crystal & symmetry & system & method & remark & result & observed \\
\hline
Na$_{6}$PdSn$_{2}$(11$\bar{2}$6) slab & R$\bar{3}$m, #166 & - & DFT-r2SCAN & - & surface formation energy 0.40 J m⁻² & - \\
AgSbTe(100) slab & C2/m, #12 & - & RPBE & relaxed again to a volume 9% larger than its try's & RPBE ΔE$_{ads}$(*H) 0.51 eV & - \\
K$_{2}$AgVS$_{4}$ & Fddd, #70 & - & DFT-r2SCAN & - & volume 26.3 Å^3/atom & volume 26.18 Å³/atom (diffraction) \\
Bi24Ga7AsO48 & Cm & - & r²SCANh & - & net spin moment 0.00 Bohr magnetons per atom & - \\
Mg$_{3}$Hg$_{12}$FeS$_{16}$ & I$\bar{4}$3m, #217 & - & r²SCAN+rVV10 & - & shear modulus G 14 GPa; elastic modulus (E) 40 GPa & - \\
Nd$_{3}$MoO$_{7}$(101) slab & P2$_{1}$2$_{1}$2$_{1}$, #19 & - & the study of adsorption in HSE06 (starting from r²SCAN's structures) & - & adsorption energy E$_{ads}$ of CO calculated with the HSE06 hybrid functional -1.20 eV & - \\
Co6Al5Ge & Cmmm & - & DFT-r2SCAN & - & spin polarization P of the electric current (P < 0 for minority spin) 0.00 %; minimum plasma energy ħω_p over all directions 3.05 eV; ħω_p (largest principal component) 5.08 eV; bulk resistivity times mean free path, ρ$_{0λ}$ 15.9 10⁻¹⁶ Ω m²; product of bulk resistivity and mean free path along the most favourable axis 11.8 10⁻¹⁶ Ω m²; ρλ along the worst axis 39.1 10⁻¹⁶ Ω m² & - \\
ordered InTe$_{0.5}$Se$_{0.5}$ & R3m, #160 & - & DFT-r2SCAN & - & calculated bandgap 0.66 eV & - \\
Zr8C3N2 & C2/m & interstitial P & DFT-r2SCAN & - & P–host binding energy for a single guest atom 2.19 eV; relaxation volume of one P interstitial 13.3 Å^3; change in total magnetic moment of the cell on adding one P atom 0.00 μ_B & - \\
powellite (calcium molybdate) & - & - & DFT-HSE06 & - & calculated smallest direct band-gap energy E$_{g}$,dir 4.86 eV; calculated electronic band gap E$_{g}$ with SOC included 4.86 eV & band gap 4.5 eV (tetragonal scheelite, single crystal, optical absorption), band gap 3.87 eV (powder, optical band gap) \\
CaPd4Ga6 & P-6m2 & - & DFT-r2SCAN & - & shear modulus G 26 GPa; elastic modulus (E) 73 GPa & - \\
MnTi$_{3}$V$_{8}$O$_{28}$ & R$\bar{3}$, #148 & - & DFT-r2SCAN & - & incompressibility 64 GPa & - \\
Ba$_{7}$Sr$_{8}$Ge(O$_{2}$)$_{16}$ & P1, #1 & - & DFT-r2SCAN & - & heat of formation -1.96 eV per atom & - \\
Cd$_{8}$Ga$_{7}$SbP$_{8}$S$_{8}$ & P1, #1 & - & r²SCANh & - & net spin moment 0.00 Bohr magnetons per atom & - \\
Hf2AgN & Cmcm & - & DFT-r2SCAN & - & net spin moment 0.00 Bohr magnetons per atom & - \\
Ag$_{2}$ZnIn$_{2}$S$_{5}$(42$\bar{1}$) slab & C2, #5 & - & DFT-r2SCAN & - & surface formation energy 0.49 J m⁻² & - \\
Mg$_{2}$GeSiN$_{4}$ & Pmn2$_{1}$, #31 & copper interstitial (Cu$_{\mathrm{i}}$) & the study of a defect (r²SCAN, against HSE06's band edges) & - & defect formation energy E$_{f}$ (E$_{F}$ at midgap, most favorable chemical potentials) 4.03 eV; formation energy of the interstitial with the Fermi level at midgap, referenced to the pure element 4.03 eV & - \\
Rh$_{2}$HfSi & Cmcm, #63 & - & DFT-r2SCAN & - & net spin moment 0.00 Bohr magnetons per atom & - \\
brownmillerite-type Sr$_{2}$In$_{2}$O$_{5}$(211) slab & - & - & r²SCAN+rVV10 & from the mean of two unlike faces & semilocal IP 4.47 eV; electron affinity at the semilocal level 3.05 eV & - \\
CrAu$_{4}$ & I4/m, #87 & - & r²SCAN+rVV10 & - & heat of formation -0.07 eV per atom & - \\
Fe$_{2}$Co$_{3}$Si(10$\bar{1}$3) slab & P$\bar{3}$m1, #164 & - & DFT-r2SCAN & - & E$_{vac}$ − E$_{F}$ 4.72 eV & - \\
NdCoGa & Pnma, #62 & - & DFT-r2SCAN & - & volume 19.4 Å^3/atom & - \\
ScMoO$_{2}$(001) slab & P2/c, #13 & - & the study of adsorption in BEEF-vdW (on RPBE's structures) & - & standard deviation of the oxygen adsorption energy over the BEEF-vdW ensemble 0.44 eV; standard deviation of the nitrogen adsorption energy over the BEEF-vdW ensemble 0.31 eV; BEEF-vdW ensemble uncertainty in the adsorption energy difference between N and O 0.18 eV & - \\
MnGa2Se4 & I-4 & - & DFT-r2SCAN & - & incompressibility 39 GPa & bulk modulus 44 GPa (low-pressure tetragonal phase, high-pressure X-ray diffraction) \\
HfIr$_{3}$ & Pm$\bar{3}$m, #221 & - & DFT-r2SCAN & - & heat of formation -0.87 eV per atom & - \\
Ca(SCN)2 & C2/c & - & G0W0@r²SCAN & - & calculated QP gap at the G0W0 level 6.06 eV & - \\
Sc$_{5}$SbTe$_{5}$ & C2/m, #12 & chlorine interstitial (Cl$_{\mathrm{i}}$) & r²SCAN+rVV10 & - & Cl–host binding energy for a single guest atom 0.62 eV; relaxation volume of one Cl interstitial 15.8 Å^3; change in total magnetic moment of the cell on adding one Cl atom 0.00 μ_B & - \\
Sc$_{2}$OsRh(311) slab & Fm$\bar{3}$m, #225 & - & r²SCAN+rVV10 & - & surface formation energy 2.60 J m⁻² & - \\
BiTaO4 & Pnna & neutral O vacancy, O-rich & r²SCAN0 & - & defect formation energy 4.46 eV & - \\
SrAl$_{4}$ & I4/mmm, #139 & - & DFT-r2SCAN & - & heat of formation -0.26 eV per atom & - \\
Rb$_{2}$Te$_{2}$ & P$\bar{6}$2m, #189 & - & r²SCAN+rVV10 & - & shear modulus G 7 GPa; elastic modulus (E) 17 GPa & - \\
SrIrIn$_{2}$ & Cmcm, #63 & - & DFT-r2SCAN & - & surface energy of the most stable facet and termination 0.71 J m⁻² & - \\